Computed values

formula; space group; system; measured; method; remark; result
orthorhombic BaIn; Cmcm, #63; (001)-oriented surface, 11.0 Å thick; -; GGA-PBEsol; -; mean density of states in a window of roughly ±0.2 eV centred on E_F 0.935 states/eV per atom
trigonal MgZn2S2Te; P3m1, #156; neutral Mg antisite on the Zn site (next to 1 S and 3 Te), 54-atom supercell, elemental reference states; -; HSE; doubtful: it includes the strain energy of another functional's geometry; formation energy -0.60 eV
2H-molybdenum diselenide; -; -; band gap = 1.09 eV (2H); optB88-vdW; -; "computed max. energy gap near E_F 0.838 eV; computed HOMO-LUMO energy gap ΔE_HL 0.838 eV"
YAgIn5; P4/mmm; Al substituting for In (12-fold site), 10% Al; -; r²SCAN; -; mean density of states in a window of roughly ±0.4 eV centred on E_F 0.373 states/eV per atom
Mg2ZnN2; C2/m; -; -; LDA; doubtful; directionally averaged hole effective mass (harmonic mean) 0.434 m_0
ZnCdHgS3; Cc; -; -; Stillinger-Weber (force field); -; "v_t (polycrystal) 2.222 km/s; Debye temperature from elastic constants 259.9 K"
W2FeB2; P4/mbm; Cu substituting for Fe, 1 in 6; -; optB88-vdW; doubtful: it includes the strain energy of another functional's geometry; ΔE_sub 1.15 eV
tetragonal hafnium germanate (HfGeO4); P4/nbm, #125; -; -; LAK; -; conduction-band effective mass 1.11 m_0
infinite-layer SrCuO2; -; Cu-site Cr, 1 in every 8 substituted; -; r²SCAN; -; "length of lattice vector a 3.922 Å; c-axis length 3.442 Å; average distance from the impurity site to the 4 nearest atoms 1.964 Å; change in cell volume per atom 0.604 %"
SrMg2In6; Immm; neutral In vacancy (5-fold site), 36-atom cell, from the pure elements; -; GGA-PBEsol; doubtful: a label or description may not fit the structure that was computed; formation energy 0.64 eV
A15 niobium-germanium; -; Nb-site Re, 1 in every 24 substituted; -; r²SCAN; -; mean density of states in a window of roughly ±0.4 eV centred on E_F 0.952 states/eV per atom
rhombohedral KInSbH; R3m, #160; -; -; PET-OMat-S+D3(BJ) (machine-learned potential); -; "G_H 11.80 GPa; Young's modulus (Voigt–Reuss–Hill average) 30.15 GPa; C11 50.48 GPa; C12 18.19 GPa; C13 10.07 GPa; C33 32.86 GPa"
tetragonal Ag2MnSnS4; I-4, #82; Sn-site Al, 1 in every 4 substituted; -; optPBE-vdW; doubtful; "net spin magnetisation per cell 0.001 Bohr magnetons; maximum site-projected spin moment 4.045 Bohr magnetons"
tetragonal Nb2MoRu4Ag; P4/mmm, #123; neutral Ru antisite on the Ag site, simulation box of 32 atoms; -; r²SCAN; doubtful: a label or description may not fit the structure that was computed; average nearest-neighbor outward relaxation at the defect site -0.019 Å
La3RhPt2In3; P31m; neutral In vacancy, 27-atom cell, from the pure elements; -; HSE; doubtful: it includes the strain energy of another functional's geometry; formation energy 2.06 eV
tetragonal La2RhNiB2N2; P-4m2, #115; neutral Ni vacancy, 32-atom supercell, elemental reference states; -; LDA; doubtful: it includes the strain energy of another functional's geometry; formation energy 2.28 eV
Ga2Al2N3P; R3m; -; -; GGA-PBEsol; -; Debye temperature from elastic constants 549.5 K
beta-rubidium silanide; -; (110)-oriented surface, 14.0 Å thick; -; r2SCAN+D3(BJ); -; CBM depth below vacuum 1.73 eV
MgInF5; C2/c; -; -; HSE; -; "computed max. energy gap near E_F 7.038 eV; computed HOMO-LUMO energy gap ΔE_HL 7.038 eV"
monoclinic Al5P2As2Sb; Cm, #8; (010)-oriented surface, 6.0 Å thick; -; HSE12s; -; computed electronic band gap 0.84 eV
4Hb-TaS2; P63/mmc; Al substituting for Ta (site 1 of 2), 1 in 12; -; rVV10; -; ΔE_sub 0.73 eV
CsMgI3; P63/mmc; Te substituting for I, 1 in 18; -; r²SCAN; -; "net spin magnetisation per cell 0.999 Bohr magnetons; maximum site-projected spin moment 0.441 Bohr magnetons"
monoclinic HfTiTa2Cr2; C2/m, #12; -; -; HSE; -; mean atomic volume 16.1 Å³ per atom
orthorhombic Ba2LaO3; Immm, #71; -; -; GGA-PBEsol; -; computed electronic band gap 0.00 eV
TaMoReSe6; -; Se-site Br (next to 1 Mo and 2 Re) in a sheet, 1 in every 18 substituted; -; GGA-PBEsol; doubtful; computed max. energy gap near E_F 0.752 eV
cubic CaYRhPd; F-43m, #216; Pd-site Ni, 1 in every 8 substituted; -; MACE-MPA-0 (machine-learned potential); -; ΔE_sub 1.24 eV
alpha-quartz silica; P3_221, #154; Si-site Nb, 1 in every 9 substituted; undoped SiO2 (quartz, P3121): band gap = 9.0 eV (approximate); LDA; -; "computed max. energy gap near E_F 3.739 eV; computed HOMO-LUMO energy gap ΔE_HL 0.724 eV"
rhombohedral AgAl7; R-3m, #166; (11-20)-oriented surface, 5.7 Å thick; -; HSEsol; doubtful; mean density of states in a window of roughly ±0.2 eV centred on E_F 0.364 states/eV per atom
orthorhombic Ga3Al4P7; Imm2, #44; Al-site Zn (site 1 of 2), 1 in every 8 substituted; -; r²SCAN; -; "length of lattice vector a 3.855 Å; b-axis lattice constant 27.11 Å; c-axis length 5.460 Å; average distance from the impurity site to the 4 nearest atoms 2.365 Å; change in cell volume per atom -0.247 %"
tetragonal CaAu4Ag2; I4/mmm, #139; neutral Ag self-interstitial, 28-atom supercell, elemental reference states; -; r2SCAN+D3(BJ); -; formation energy 2.41 eV
orthorhombic YTiCu6; Pmm2, #25; -; -; MS-PBEl; doubtful: it includes the strain energy of another functional's geometry; formation energy per atom -0.13 eV atom⁻¹
tetragonal Co2AuTe4; I4_1/amd, #141; Te-site Br, 1 in every 16 substituted; -; vdW-DF3-opt1; -; mean density of states in a window of roughly ±0.4 eV centred on E_F 0.455 states/eV per atom